Calculated properties

## InGaAlP3 [C2221]
PET-OMAD-S+D3(BJ) (machine-learned potential) results
remark: without LO-TO splitting
highest phonon wavenumber at q = 0 (without LO–TO splitting): 431 1/cm

## tetragonal Zr$_2$RuSi$_2$ [P4/mbm]
DFT-PBEsol results
remark: without LO-TO splitting
highest phonon wavenumber at q = 0 (without LO–TO splitting): 449 1/cm

## orthorhombic Cu2GeSe3 [Imm2]
DFT-PBEsol results
remark: without LO-TO splitting
highest phonon wavenumber at q = 0 (without LO–TO splitting): 265 1/cm

## tetragonal ordered Zr$_{0.5}$Ti$_{0.5}$Al$_3$ [P4/mmm]
MACE-MPA-0 (machine-learned potential) results
remark: without LO-TO splitting
highest phonon wavenumber at q = 0 (without LO–TO splitting): 327 1/cm

## monoclinic Hg$_3$BiClI$_2$ [Pm], on the lattice of Cd3BiClI2
DFT-PBEsol results
remark: without LO-TO splitting
highest phonon wavenumber at q = 0 (without LO–TO splitting): 202 1/cm

## tetragonal Sr$_4$SbBiO [I4mm]
DFT-r2SCAN results
remark: without LO-TO splitting
highest phonon wavenumber at q = 0 (without LO–TO splitting): 283 1/cm

## rhombohedral LaPdAuZn [R3m], on the lattice of LaPdCuZn
DFT-HSE06 results
remark: without LO-TO splitting
highest phonon wavenumber at q = 0 (without LO–TO splitting): 194 1/cm

## cubic potassium hexafluorotantalate [Fm$\bar{3}$m]
DFT-r2SCAN results
remark: without LO-TO splitting
highest phonon wavenumber at q = 0 (without LO–TO splitting): 700 1/cm

## tetragonal RbLaF$_4$ [P4/mmm]
DFT-PBEsol results
remark: without LO-TO splitting
highest phonon wavenumber at q = 0 (without LO–TO splitting): 367 1/cm

## trigonal RhPt$_2$Ga$_2$ [P$\bar{3}$m1]
SevenNet-l3i5 (machine-learned potential) results
remark: without LO-TO splitting
highest phonon wavenumber at q = 0 (without LO–TO splitting): 210 1/cm

## Mo2WHfTe8 [No. 5]
r2SCAN+rVV10 results
remark: without LO-TO splitting
highest phonon wavenumber at q = 0 (without LO–TO splitting): 257 1/cm

## orthorhombic Cd$_2$ZrO$_4$ [Imma]
SevenNet-0 (machine-learned potential) results
remark: without LO-TO splitting
highest phonon wavenumber at q = 0 (without LO–TO splitting): 599 1/cm

## Ag10InSn [C2/m]
DFT-PBEsol results
remark: without LO-TO splitting
highest phonon wavenumber at q = 0 (without LO–TO splitting): 169 1/cm

## C2BrNO [P-1], at 4.5 GPa
r2SCAN+D3(BJ) results
remark: without LO-TO splitting
highest phonon wavenumber at q = 0 (without LO–TO splitting): 2302 1/cm

## trigonal platinum monogermanide [P3m1], on the lattice of SnGe
DFT-PBEsol results
remark: without LO-TO splitting
highest phonon wavenumber at q = 0 (without LO–TO splitting): 167 1/cm

## rhombohedral Ca$_4$N$_2$ClI [R$\bar{3}$m], +1.2% biaxial strain in the (11-20) plane
DFT-HSE06 results
remark: without LO-TO splitting
highest phonon wavenumber at q = 0 (without LO–TO splitting): 490 1/cm

## monoclinic ordered BBr$_{0.5}$I$_{2.5}$ [Pm], at 2 GPa
optB88-vdW results
remark: without LO-TO splitting
highest phonon wavenumber at q = 0 (without LO–TO splitting): 724 1/cm

## MoTa2W3 [Amm2]
DFT-PBEsol results
remark: without LO-TO splitting
highest phonon wavenumber at q = 0 (without LO–TO splitting): 244 1/cm

## tetragonal GaMoO$_4$F [P4/nmm], at 8 GPa
SevenNet-0 (machine-learned potential) results
remark: without LO-TO splitting
highest phonon wavenumber at q = 0 (without LO–TO splitting): 978 1/cm

## tetragonal YScTe [P4/nmm]
MACE-MPA-0 (machine-learned potential) results
remark: without LO-TO splitting
highest phonon wavenumber at q = 0 (without LO–TO splitting): 221 1/cm

## tetragonal RhCo$_5$ [P4/mmm], on the lattice of RhCu5
DFT-PBEsol results
remark: without LO-TO splitting
highest phonon wavenumber at q = 0 (without LO–TO splitting): 234 1/cm

## monoclinic Li$_3$PTeSe$_3$ [Cm]
MACE-MPA-0 (machine-learned potential) results
remark: without LO-TO splitting
highest phonon wavenumber at q = 0 (without LO–TO splitting): 395 1/cm

## cubic Na$_3$TeF [Pm$\bar{3}$m]
DFT-PBEsol results
remark: without LO-TO splitting
highest phonon wavenumber at q = 0 (without LO–TO splitting): 247 1/cm

## tetragonal copper indium telluride [I$\bar{4}$2d], +1.8% shear strain between [110] and [001]
DFT-PBEsol results
remark: without LO-TO splitting
highest phonon wavenumber at q = 0 (without LO–TO splitting): 180 1/cm

## orthorhombic ordered HgS$_{0.75}$Te$_{0.25}$ [Amm2], on the lattice of Cd4S3Te
PET-MAD-S 1.6 (machine-learned potential) results
remark: without LO-TO splitting
highest phonon wavenumber at q = 0 (without LO–TO splitting): 275 1/cm

## trigonal TiAs$_2$O$_6$Br$_2$ [P$\bar{3}$]
HSE06+D3(BJ) results
remark: doubtful: the cells may differ in a second way, such as a distortion that only some of them made, so their differences needn't come from the stated change; without LO-TO splitting
highest phonon wavenumber at q = 0 (without LO–TO splitting): 1018 1/cm

## tetragonal Au$_2$PtIn [I4/mmm]
DFT-PBEsol results
remark: without LO-TO splitting
highest phonon wavenumber at q = 0 (without LO–TO splitting): 147 1/cm

## B2 iron monosilicide, +2% biaxial strain in the (110) plane, other dimensions held
DFT (LDA) results
remark: without LO-TO splitting
highest phonon wavenumber at q = 0 (without LO–TO splitting): 322 1/cm
experiment: unstrained FeSi (cubic B20, P213): highest zone-centre phonon 436 cm⁻¹ (Raman scattering)

## tetragonal ordered AlP$_{0.4}$Sb$_{0.6}$ [I$\bar{4}$m2]
DFT-PBEsol results
remark: without LO-TO splitting
highest phonon wavenumber at q = 0 (without LO–TO splitting): 400 1/cm

## rhombohedral Lu$_2$C$_3$N$_6$ [R$\bar{3}$c]
DFT-r2SCAN results
remark: without LO-TO splitting
highest phonon wavenumber at q = 0 (without LO–TO splitting): 2275 1/cm
experiment: highest zone-centre phonon 2080 cm⁻¹ (infrared)

## rhombohedral SnPb$_4$Se$_4$Te [R3m]
r2SCAN+rVV10 results
remark: without LO-TO splitting
highest phonon wavenumber at q = 0 (without LO–TO splitting): 153 1/cm

## hexagonal Mg$_3$RuGa$_3$Ge$_2$ [P$\bar{6}$2m]
DFT-PBEsol results
remark: without LO-TO splitting
highest phonon wavenumber at q = 0 (without LO–TO splitting): 247 1/cm